{"formula": "mercuric sulfate", "sg": "Pmn2_1", "experiment": "volume = 12.59 Å³/atom (diffraction)", "xc": "r²SCAN0", "volume [Å³ per atom]": 12.6}
{"formula": "hexagonal lanthanum oxysulfide", "case": "r2SCAN-optimized structure", "xc": "HSE06 with spin-orbit coupling", "calculated least direct gap [eV]": 4.38}
{"formula": "Rb3Sb2Br9", "sg": "P-3m1", "experiment": "a = 7.939, c = 9.718 Å (diffraction)", "xc": "r²SCAN", "lattice constant a [Å]": 7.869, "lattice constant c [Å]": 9.703}
{"formula": "monoclinic samaria", "case": "r2SCAN-optimized structure", "experiment": "Sm2O3 (B-form, C2/m): optical gap = 5.04 eV (film, 298 K, UV absorption edge)", "xc": "PBE0", "remark": "4f levels left out", "calculated band gap [eV]": 6.01}
{"formula": "MnNb2O6", "sg": "Pbcn", "xc": "revPBE", "remark": "of the electrons alone, at long wavelengths", "refractive index": 2.52, "birefringence": 0.148}
{"formula": "Ag7AsS6", "sg": "P2_13", "experiment": "a = 10.475 Å (diffraction)", "xc": "r²SCAN-L", "lattice constant a [Å]": 10.565}
{"formula": "wolframite-type iron(II) tungstate", "experiment": "formation enthalpy = -1155 kJ/mol (298 K)", "xc": "vdW-DF-cx", "energy of formation [eV per atom]": -1.86}
{"formula": "strontium peroxide", "sg": "I4/mmm", "experiment": "a = 3.57, c = 6.63 Å (tetragonal, X-ray diffraction)", "xc": "HSEsol", "lattice constant a [Å]": 3.502, "lattice constant c [Å]": 6.558}